Simulation summary

Formula & Space group & Method & Mean atomic volume [Å³/atom] & expt. \\
\hline
alpha-Zr & P63/mmc, no. 194 & PBEsol & 22 & volume = 23.28 Å³/atom (diffraction) \\
tetragonal zircon VBiO4 & - & PBEsol & 14 & volume = 14.63 Å³/atom (diffraction) \\
SO3 & P21/c, no. 14 & PET-OMat-S+D3(BJ) (machine-learned potential) & 14 & volume = 13.78 Å³/atom (diffraction) \\
Sc2BaO2 & I4/mmm, no. 139 & LDA & 23 & - \\